Calculated properties

Ta$_2$O$_5$ (tantalum oxide) (Pmmn, orthorhombic), under 10 GPa pressure
functional: DFT (PBEsol)
V/N: 13.3 A^3/atom
measured: Ta2O5 (Pmmm) at ambient pressure: volume = 12.73 Å³/atom (diffraction)